DFT results

Calculations on YLuCl₆ (space group C2) with LDA (remark: doubtful) yield an average electron effective mass of 1.16 mₑ. With r²SCAN, we obtain for an O atom occupying a P lattice site in NbAsP (space group C2/m) (1-in-12 replacement) (remark: doubtful: it includes the strain energy of another functional's geometry) an energy of substitution of -0.58 eV. Calculations on the (111) surface of CaF2-type nickel disilicide (thickness t = 12.6 Å) with GGA-PBEsol yield an electronic density of states near the Fermi level (within about 0.2 eV) of 0.318 states/eV per atom. Calculations on a neutral Hg vacancy (site 4 of 4) in Hg2ZnTe3 (space group P1) (24-atom cell, from the pure elements) with GGA-PBEsol yield a formation energy E_f of 1.42 eV. Calculations on the (112̄0) surface of ordered Sn₀.₂₅Si₀.₇₅ (space group P3m1) (H-terminated 4.1 Å slab) with SCAN yield a VBM depth below vacuum of 5.71 eV. Calculations on ordered Ta₀.₅Nb₀.₅Al₃ (space group C2/m) with GGA-PBEsol yield a bulk modulus of 136 GPa. Calculations on the (11-20) surface of Ca2SeTe (space group R-3m) (4.4 Å film) with GGA-PBE yield a surface energy σ of 0.52 J/m². Calculations on Ga₂AlInO₆ (space group R3) with MACE-MPA-0 (machine-learned potential) yield a cell volume per atom of 10.3 Å³ per atom. Calculations on the (112̄0) surface of cesium nickel chloride (space group P6₃/mmc) (thickness t = 14.2 Å) with vdW-DF2 yield a calculated band gap of 0.75 eV. Measurements on bulk CsNiCl3 (P63/mmc) find an optical gap of 3.51 eV (powder, diffuse reflectance). Calculations on a Bi atom occupying a Te lattice site in TaMoSe₃Te (space group P3m1) (1-in-4 replacement) with PBE+D3(BJ) yield an energy of substitution of 0.49 eV. Calculations on the (100) surface of lutetium nickel borocarbide (space group I4/mmm) (thickness t = 6.9 Å) with GGA-PBEsol yield a surface energy σ of 2.57 J/m². With LDA, we obtain for the (110) surface of zinc-blende gallium nitride (thickness t = 6.4 Å) a VBM depth below vacuum of 6.18 eV. When GaN (P63mc) is measured, the ionisation energy is 7.5 eV (p-type; sum of electron affinity and band gap).